Computed values

* BV2 (space group #164): DFT-LDA mean density of states in a window of roughly ±0.2 eV centred on EF 0.724 states/eV per atom, average Fermi velocity 3.223 10⁵ m/s
* LaRu2P2 (space group #139), on the lattice of LaRu2Si2: DFT (PBE) mean density of states in a window of roughly ±0.2 eV centred on EF 0.466 states/eV per atom
* Ta2Si (space group I4/mcm), +2% biaxial strain in the (110) plane: DFT (PBE) mean density of states in a window of roughly ±0.2 eV centred on EF 0.575 states/eV per atom, E(ε) − E(0) 15.39 meV per atom, half-trace of the in-plane stress tensor (compression negative) 7.407 GPa
* NaTaP2 (space group R-3m): r2SCAN meta-GGA mean density of states in a window of roughly ±0.2 eV centred on EF 0.252 states/eV per atom, average Fermi velocity 5.533 10⁵ m/s
* Ti2ZrC3 (space group #139): DFT-LDA mean density of states in a window of roughly ±0.2 eV centred on EF 0.139 states/eV per atom
* Zr2NbCN2 (space group #156): DFT (PBE) mean density of states in a window of roughly ±0.2 eV centred on EF 0.312 states/eV per atom
* V3NbN4 (space group #123): DFT (PBEsol) mean density of states in a window of roughly ±0.2 eV centred on EF 0.761 states/eV per atom
* hexagonal TiB2: DFT (PBEsol) mean density of states in a window of roughly ±0.2 eV centred on EF 0.126 states/eV per atom, G_VRH 270.7 GPa, Young's modulus E in the Hill approximation 606.1 GPa, elastic stiffness coefficient c11 677.7 GPa, elastic stiffness coefficient c12 70.54 GPa, elastic stiffness coefficient c13 109.8 GPa; vs expt.: shear modulus 259 GPa (ceramic, extrapolated to zero porosity), Young's modulus 570 GPa (ceramic, hot-pressed), C11 660 GPa (single crystal, dynamic resonance), C12 56.5 GPa (single crystal, 300 K, rectangular parallelepiped resonance), C13 101 GPa (hexagonal)
* WZrTi2N2 (space group #38), on the lattice of HfZrTi2N2: DFT (PBE) mean density of states in a window of roughly ±0.2 eV centred on EF 0.604 states/eV per atom
* TaMoN2 (space group Pmm2): PBE+rVV10L mean density of states in a window of roughly ±0.2 eV centred on EF 0.396 states/eV per atom, average Fermi velocity 4.360 10⁵ m/s
* GaAlNAs (space group #156): r2SCAN meta-GGA mean density of states in a window of roughly ±0.2 eV centred on EF 0.114 states/eV per atom
* CsCl-type RuTi: AM05 mean density of states in a window of roughly ±0.2 eV centred on EF 0.252 states/eV per atom, average Fermi velocity 7.373 10⁵ m/s
* hexagonal MoP, +3% biaxial strain in the (10-10) plane: vdW-DF mean density of states in a window of roughly ±0.2 eV centred on EF 0.452 states/eV per atom, average Fermi velocity 5.443 10⁵ m/s, directionally averaged bare plasma frequency 4.963 eV, ρ × λ (directional average) 11.95 10⁻¹⁶ Ω m², E(ε) − E(0) 32.93 meV per atom, half-trace of the in-plane stress tensor (compression negative) 11.06 GPa
* NbGeSb (space group P4/nmm): DFT-LDA mean density of states in a window of roughly ±0.2 eV centred on EF 0.272 states/eV per atom
* Ti2RuMo (space group #123): DFT (PBE) mean density of states in a window of roughly ±0.2 eV centred on EF 0.830 states/eV per atom, average Fermi velocity 4.674 10⁵ m/s
* AuZn (space group #221), on the lattice of CuZn: DFT (PBEsol) mean density of states in a window of roughly ±0.2 eV centred on EF 0.201 states/eV per atom, average Fermi velocity 15.87 10⁵ m/s
* NaTl-type LiZn (space group #227), +5.4% shear strain between [001] and [110]: r2SCAN meta-GGA mean density of states in a window of roughly ±0.2 eV centred on EF 0.293 states/eV per atom, average Fermi velocity 10.55 10⁵ m/s, directionally averaged bare plasma frequency 8.110 eV, ρ × λ (directional average) 8.404 10⁻¹⁶ Ω m², E(ε) − E(0) 5.929 meV per atom, σ_shear 2.637 GPa
* ReGa2 (space group #194): DFT (PBE) mean density of states in a window of roughly ±0.2 eV centred on EF 0.368 states/eV per atom
* Cu3Au-type Pt3In: AM05 mean density of states in a window of roughly ±0.2 eV centred on EF 0.743 states/eV per atom, average Fermi velocity 3.893 10⁵ m/s
* RhPtCuAl3 (space group #99): PW91 mean density of states in a window of roughly ±0.2 eV centred on EF 0.350 states/eV per atom
* rock-salt LaS: r2SCAN meta-GGA mean density of states in a window of roughly ±0.2 eV centred on EF 0.560 states/eV per atom, average Fermi velocity 7.147 10⁵ m/s, directionally averaged bare plasma frequency 5.830 eV, ρ × λ (directional average) 11.25 10⁻¹⁶ Ω m²
* NiIn2 (space group #140): DFT-LDA mean density of states in a window of roughly ±0.2 eV centred on EF 0.426 states/eV per atom
* TiH2 (space group #139), on the lattice of ZrH2: DFT-LDA mean density of states in a window of roughly ±0.2 eV centred on EF 0.395 states/eV per atom, average Fermi velocity 2.333 10⁵ m/s
* B2 PdCu, -1.5% biaxial strain in the (110) plane: DFT (PBEsol) (remark: doubtful) mean density of states in a window of roughly ±0.2 eV centred on EF 0.679 states/eV per atom